Computed values

According to DFT (r2SCAN), Rb2SnH5F (I4mm) has an average volume per atom of 17.5 Å^3/atom.
At the PET-OMAD-S (machine-learned potential) level, GaTlLi2Se4 (C2) shows an average volume per atom of 24.8 Å^3/atom.
At the DFT-PBEsol level, Pt3Nb2 (P3m1) (under an applied pressure of 12 GPa) shows a near-Fermi-level density of states (DOS, window half-width ≈ 0.2 eV) of 0.831 states/eV per atom.
At the DFT-PBEsol level, ordered La4PTe2Se0.5S0.5 (C2/m) shows a lowest q = 0 optical phonon frequency ν_opt (minus sign if imaginary) of 62.72 cm-1.
At the OFR2 level, FeCo5 (Cmmm) shows a net magnetic moment μ of 1.85 μB/atom.
At the PET-MAD-S 1.6+D3(BJ) (machine-learned potential) level, ZnSnAsP (I212121) (+2.4% uniaxial strain along [100]) shows an average volume per atom of 23.7 Å^3/atom.
According to LAK, Nb2LaKO6 (I-42m) has a calculated energy gap of 0.00 eV.
In the lab, YN (Fm-3m) shows a volume of 14.65 Å³/atom (diffraction). According to DFT-PBEsol, rock-salt yttrium nitride (Fm-3m) has an average volume per atom of 14.3 Å^3/atom.
At the DFT (r2SCAN) level, Y2Ga4AlBN8 (Amm2) shows a directional harmonic mean hole mass ⟨1/mh*⟩⁻¹ of 1.090 m₀ and a median optical transition energy of 6.841 eV.
At the r²SCAN+rVV10 level, WHf6Si (Pm-3) shows a near-Fermi-level density of states (DOS, window half-width ≈ 0.2 eV) of 1.560 states/eV per atom.
At the DFT (LDA) level, NiCrMo2N (P4/mmm) (fixed Mo2CrPtN cell) shows a net magnetic moment μ of 0.07 μB/atom.
At the hybrid DFT (HSE06) level, Pd7Nb (Fm-3m) (under an applied pressure of 3 GPa) shows an average volume per atom of 14.8 Å^3/atom.
At the GLLB-SC level, ordered BeS0.5Se0.5 (I-42d) ((100) biaxial strain, ε∥ = -3%, ε⊥ = 0) (remark: doubtful) shows an electron effective mass of 0.35 m₀.
At the TM level, Fe2Lu2O3Se2 (I4/mmm) shows a near-Fermi-level density of states (DOS, window half-width ≈ 0.2 eV) of 0.305 states/eV per atom, a spin polarization around the Fermi energy of 9.69 % and a maximum atom-resolved spin moment of 2.955 Bohr magnetons.
According to DFT (LDA), a 2D slab of HfS2 (hafnium disulfide) has an E_vac − E_VBM of 6.42 eV.
According to hybrid DFT (HSE06), Al2GaAs3 (P3m1) has a calculated energy gap of 1.91 eV.
At the HSE12s level, PdBa2S (Imma) (remark: doubtful: it includes the strain energy of another functional's geometry) shows an energy relative to the R-3m ordering of -3.307 meV per atom.
At the HISS level, USbBi (P4/nmm) shows a calculated energy gap of 0.00 eV.
At the DFT-PBEsol level, PbHgCu2Se2Te2 (C2) shows an average volume per atom of 27.6 Å^3/atom.
At the DFT (r2SCAN) level, HfScIr2 (P42/mmc) (+2.4% uniaxial strain along [100]) shows a uniaxial stress σ (positive in tension) of 0.111 GPa.
At the DFT (r2SCAN) level, InScCS (P2/m) (uniaxially strained by +1% along [001]) shows an average volume per atom of 16.2 Å^3/atom.
According to hybrid DFT (HSE06), Na2ReF6 (P-3m1) has a calculated energy gap of 3.72 eV.
According to DFT-PBEsol, CdIr7 (Fm-3m) has an average volume per atom of 14.5 Å^3/atom.
According to rSCAN, AlGaSTeSe (P1) ((100) biaxial strain, ε∥ = -1.5%, ε⊥ = 0) has a calculated energy gap of 2.34 eV.